DFT results

Compound, Symmetry, Case, Functional, Remark, Result, expt.
LuLa2Cs3S6, No. 12, -, r²SCAN, doubtful, conduction-band effective mass 0.55 m_0, -
ordered Ta0.5Nb0.5Ru, No. 123, -, GGA-PBE, -, cell volume per atom 16.1 Å³/atom, -
TiAl3-type Pd3V, -, -, GGA-PBEsol, -, cell parameter a 3.819 Å; c 7.714 Å; density 10.93 g/cm³; average nearest-neighbor distance 2.700 Å; shortest interatomic distance 2.700 Å, "a = 3.847, c = 7.753 Å (D022)"
ordered In0.25Ga0.75S, No. 156, "lead replacing indium (Pb_In), substitution level 1/4", optB88-vdW, doubtful: it includes the strain energy of another functional's geometry, energy of substitution 1.61 eV, -
SiH, No. 164, "2D sheet, 4 monolayers", rev-vdW-DF2, -, VBM depth below vacuum 5.32 eV, -
ordered Sc2Mg0.5Zn0.5S4, No. 216, -, GGA-PBEsol, -, B_0 79 GPa, -
Cd2Rh, No. 123, "palladium replacing rhodium (Pd_Rh), biaxial ε_∥ = -0.8% on (001), 12.5% Pd", GGA-PBEsol, -, cell parameter a 4.480 Å; c 3.019 Å; average bond length at the dopant site (10 nearest neighbors) 2.778 Å; relative variation of the volume per atom 0.075 %, -
ordered W0.5Mo0.5O3, No. 99, "niobium replacing molybdenum (Nb_Mo), substitution level 1/4", GGA-PBE, -, energy of substitution -0.82 eV, -
ordered Sn0.5Ge0.5S0.75Te0.25, No. 6, -, rev-vdW-DF2, -, cell parameter a 4.649 Å; unit-cell edge length b 3.937 Å; c 10.88 Å; density 5.058 g/cm³; average nearest-neighbor distance 2.577 Å; lattice parameter β (conventional cell) 90.95 °, -
Ga3AlAs4, P3m1, "(11-20) surface, 6.0 Å film", WC, doubtful: it includes the strain energy of another functional's geometry, γ_surf 0.68 J/m2, -
Mg3CdZn2O6, P3m1, "N substituting for O (site 2 of 6), 4.17% N", GGA-PBEsol, -, total magnetic moment per cell 1 Bohr magnetons; largest atomic spin magnetic moment 0.423 Bohr magnetons, -
OsSe2, Pa-3, -, GGA-PBEsol, -, cell volume per atom 17.5 Å³/atom, volume 17.52 Å³/atom (diffraction)
Li4GeS3O, No. 36, -, GGA-PBE, -, average electronic part of the relative permittivity 4.222; n_∞ (orientational average) 2.055, -
In3P2As, No. 156, "(11-20) surface plane, 4.2 Å thick film", GGA-PBE, -, calculated lowest direct band-gap energy E_dir 2.042 eV, -
GeS, No. 160, "neutral germanium vacancy defect (Vac_Ge), Ge-rich environment, 32 atoms per supercell", AM05, doubtful: it includes the strain energy of another functional's geometry, formation energy E_f 0.39 eV, -
BiSb3SeSTe4, -, sheet, GGA-PBEsol, -, VBM depth below vacuum 5.01 eV, -